First-principles data

## novgorodovaite (Ca2(C2O4)Cl2·2H2O)
r2SCAN shifted to the HSE06 gap results
RI (λ = 589 nm, ⊥ ab plane): 1.61
refractive index n_b at 589 nm: 1.67
refractive index at 589 nm for light polarized along a: 1.78
experimental value: refractive index = 1.645 (at 589 nm, middle principal value, optical mineralogy)